DFT results

Q: What does DFT (LDA) give for Pb4Sn3S6Se (space group #8)?
A: The calculated E_g^dir is 0.189 eV.

Q: What does SOGGA11-X give for InGa2Al3As6 (space group P3m1) (on the lattice of InGa2Al3P6)?
A: The calculated E_g^dir is 3.384 eV.

Q: What does DFT-HSE06 give for scheelite-type SrZnF4 (+1.5% biaxial strain in the (100) plane, other dimensions held)?
A: The calculated E_g^dir is 7.448 eV and the median optical excitation energy is 16.04 eV.

Task: estimate the DFT-HSE06 result for monoclinic AgCNS (-1.5% biaxial strain in the (100) plane).
Answer: calculated E_g^dir 3.795 eV

Task: estimate the DFT-HSE06 result for Ag3CuSe2 (space group #166).
Answer: calculated E_g^dir 2.287 eV

Task: estimate the GW (G0W0@HSE06) result for Pb2Ga2O5 (space group #71).
Answer: calculated E_g^dir 3.926 eV

Task: estimate the TPSSh result for SrO2 (space group Pnma) (+1.6% biaxial strain in the (001) plane).
Answer: calculated E_g^dir 4.448 eV and median optical excitation energy 11.28 eV

Task: estimate the SCAN+rVV10 result for C6H2F4O2 (space group #14) (at 1 GPa).
Answer: calculated E_g^dir 3.291 eV

Task: estimate the DFT-HSE06 result for Cu2MgCl4 (space group #39) (at 1 GPa).
Answer: calculated E_g^dir 2.981 eV

Task: estimate the N12-SX result for gallium vanadate (GaVO4) (space group #141).
Answer: calculated E_g^dir 4.934 eV and median optical excitation energy 7.858 eV

Task: estimate the GW (G0W0@PBEsol) result for benitoite-type BaSi4O9.
Answer: calculated E_g^dir 7.056 eV

Task: estimate the HSE03 result for C10H7F2N3O (space group #2).
Answer: calculated E_g^dir 4.215 eV

When unstrained MgWO4 (wolframite, P2/c) is measured, the band gap is 4.06 eV (direct, optical absorption).
Q: What does DFT-r2SCAN give for wolframite-type magnesium tungstate (-1.5% uniaxial strain along [010], other dimensions held)?
A: The calculated E_g^dir is 3.873 eV.

Task: estimate the RS-DDH result for C2H10N2O5 (space group P21212) (+2.4% biaxial strain in the (100) plane).
Answer: calculated E_g^dir 7.568 eV

Experimentally, CdS (P63mc) has a band gap of 2.4 eV (295 K).
Task: estimate the DFT-r2SCAN result for cadmium sulfide (CdS) (space group #152) (remark: doubtful).
Answer: calculated E_g^dir 1.543 eV

Task: estimate the DFT-r2SCAN result for K2SnSeTe (space group P21/m) (+1.5% uniaxial strain along [010]).
Answer: calculated E_g^dir 1.317 eV

Q: What does r2SCAN+D3(BJ) give for tetrafluoroethylene (C2F4) (space group #14) (at 6 GPa)?
A: The calculated E_g^dir is 5.650 eV.

Q: What does GW (G0W0@HSE06) give for Cs3ClBr2 (space group #164)?
A: The calculated E_g^dir is 7.390 eV.

Task: estimate the DFT-HSE06 result for SrNa2S2 (space group #139) (on the lattice of SrAg2S2).
Answer: calculated E_g^dir 3.532 eV

Q: What does DSH give for PbGeIn2F10 (space group #5)?
A: The calculated E_g^dir is 6.638 eV.

Measurements on unstrained GaSb (zincblende, F-43m) find a band gap of 0.81 eV (4 K).
Q: What does mBJ give for gallium antimonide (GaSb) (-0.8% biaxial strain in the (001) plane)?
A: The calculated E_g^dir is 0.848 eV.

Task: estimate the HSE06+D3 result for C6H6Al2F2O4 (space group #2).
Answer: calculated E_g^dir 4.603 eV

Q: What does rSCAN give for ordered Hg0.2Zn0.8S (space group #82)?
A: The calculated E_g^dir is 1.885 eV.

Q: What does DD-r2SCANH give for C2H3N (space group P21/c) (at 6 GPa)?
A: The calculated E_g^dir is 9.510 eV.

Task: estimate the DFT-PBEsol result for CaTiCl6 (space group #148).
Answer: calculated E_g^dir 2.103 eV

Q: What does HSE06+D3(BJ) give for C14H4S12 (space group #2) (-3% biaxial strain in the (001) plane)?
A: The calculated E_g^dir is 1.925 eV.

Q: What does DFT (LDA) give for NiSiS2Se (space group #12) (on the lattice of PdSiS2Se)?
A: The calculated E_g^dir is 0.667 eV.

Q: What does HSE12s give for carbon disulfide (CS2) (space group #205)?
A: The calculated E_g^dir is 4.189 eV.

Task: estimate the DFT-PBEsol result for C4H6O2Te2 (space group #2).
Answer: calculated E_g^dir 1.175 eV

Q: What does DFT-r2SCAN give for ordered Cd0.6Hg0.4S (space group #44)?
A: The calculated E_g^dir is 0.690 eV.

Measurements on BaMoO4 (I41/a) find an optical gap of 4.43 eV (at an unstated temperature, by optical absorption, on a single crystal).
Q: What does DD-r2SCANH give for scheelite-type BaMoO4 (space group I41/a)?
A: The calculated E_g^dir is 7.042 eV.

Q: What does HSEsol give for cobalt phosphoselenide (CoPSe) (space group #14) (at 3 GPa)?
A: The calculated E_g^dir is 1.492 eV.